Within DFT-r2SCAN, the (110) facet of Mg₂InSbN₄ [I4̄2m] is found to have a surface energy of 2.06 J/m2. Within Boltzmann equation in the hybrid HSE06, Ba₃La(BO₃)₃ [R3̄] (temperature: 300) is found to have a mean lattice thermal conductivity at 300 K by the Boltzmann equation in HSE06 of 0.78 W/(m K), a lattice thermal conductivity in its worst direction at 300 K by the Boltzmann equation in HSE06 of 0.72 W/(m K), a ratio of the best direction's lattice thermal conductivity to the worst's at 300 K by the Boltzmann equation in HSE06 of 1.23, a mean width of the phonons, as a share of their frequency, at 300 K by the Boltzmann equation in HSE06 of 7.74 % and a share of the lattice thermal conductivity that is tunnelling between modes at 300 K by the Boltzmann equation in HSE06 of 49.37 %. Within r²SCAN+U, GaV₂O₄F [C2/m] is found to have a formation energy of -2.52 eV/atom. Within DFT-r2SCAN, the (10-11) surface of NiAs-type MnSe [P63/mmc] is found to have a surface energy of 0.58 J/m2. Cs3Rh2Cl9 [P63/mmc] was studied in AMSET (on r²SCAN's bands), where its mobility of electrons in the photodiode equals 1.1 cm²/(V s) and its mobility of holes in the photodiode equals 0.1 cm²/(V s). Within PBEsol, with the gap widened to HSE06's, Ba₂AuBi [Fm3̄m] (carriers: electrons) is found to have an electronic permittivity with the gap widened to HSE06's of 19.8 and a static permittivity with the gap widened to HSE06's of 35.4. Sb₂SiO₅ [Cmc2₁] was studied in r²SCAN+rVV10, where its net magnetic moment equals 0.00 μB/atom. CdGaAsS [R3m] was studied in r²SCAN+rVV10, where its formation energy equals -0.60 eV/atom. ordered Ga₀.₂Al₀.₈As [Cmc2₁] was studied in r²SCAN+rVV10, where its volume equals 22.7 Å³/atom. Within r²SCAN+rVV10, Hg₂GeTe₄ [I4̄] is found to have a bulk modulus of 33 GPa. Within DFT-r2SCAN, ZnSb2 [P21/c] is found to have a formation energy of -0.10 eV/atom. Mg3AsP [R-3] was studied in HSE06+D3, where its calculated least direct gap equals 1.44 eV and its density equals 2.92 g/cm³. Within a Pourbaix diagram (r²SCAN, with tabulated energies of ions and oxides), Ca₉Pd [P3̄1m] (pH: 7) is found to have a driving force to decompose in water at pH 7 and 0 V of 4.57 eV per atom, a share of its atoms other than O and H that dissolve or leave as gas at pH 7 and 0 V of 90 % and a volume of the solids with oxygen that it turns into at pH 7 and 0 V, over its own of 0.0. Within DFT-HSE06, PbCd₆O₈ [Fm3̄m] is found to have a calculated band gap of 1.29 eV. CuHg₂AlTe₄ [I4̄2m] (temperature: 600, bands: hse06, carriers: holes, doping: 19) was studied in r²SCAN's bands fitted to HSE06's (with spin-orbit coupling), where its band gap of the bands used, in HSE06 with spin-orbit coupling equals 0.70 eV. sternbergite (AgFe₂S₃) was studied in DFT-r2SCAN, where its shear modulus equals 13 GPa and its Young's modulus equals 35 GPa. Within r²SCAN+rVV10, YB [P6₃/mmc] (remark: the magnetic order is undecided) is found to have a net magnetic moment of 0.04 μB/atom. Within r²SCAN+rVV10, NaAl(CN₂)₂ [Pnma] is found to have a formation energy of -0.57 eV/atom. monoclinic wolframite ScNbO₄ was studied in DD-r²SCANH with spin-orbit coupling, where its excess of the least direct gap over the band gap by DD-r2SCANH equals 0.05 eV. defect chalcopyrite CdAl₂S₄ [I4̄] was studied in DFT-HSE06, where its calculated band gap equals 4.03 eV. When CdAl2S4 (I-4) is measured, the band gap is 3.94 eV (single crystal, 85 K, transmittance and reflectance). CF-type CaAl₂O₄ was studied in harmonic phonons in HSE06 (as a correction to r²SCAN's), where its lowest optical phonon at Γ (negative if imaginary) by HSE06 equals 146 cm⁻¹, its highest phonon at Γ without the LO shift by HSE06 equals 800 cm⁻¹, its lowest phonon among the waves that double the cell (negative if imaginary) by HSE06 equals 91 cm⁻¹, its most imaginary phonon (negative, or 0 if there is none) by HSE06 equals 0 cm⁻¹, its top of the phonon spectrum by HSE06 equals 813 cm⁻¹ and its mean phonon frequency by HSE06 equals 441 cm⁻¹. Within DFT-r2SCAN, ordered Hf₀.₅Ti₀.₅BeSi [P3̄m1] is found to have a volume of 13.3 Å³/atom. YGeSi [Cmcm] was studied in DFT-r2SCAN, where its net magnetic moment equals 0.00 μB/atom. Within DFT-PBEsol, NdZn₃Pb [I4mm] (remark: 4f moments left out) is found to have a net magnetic moment of 0.00 μB/atom.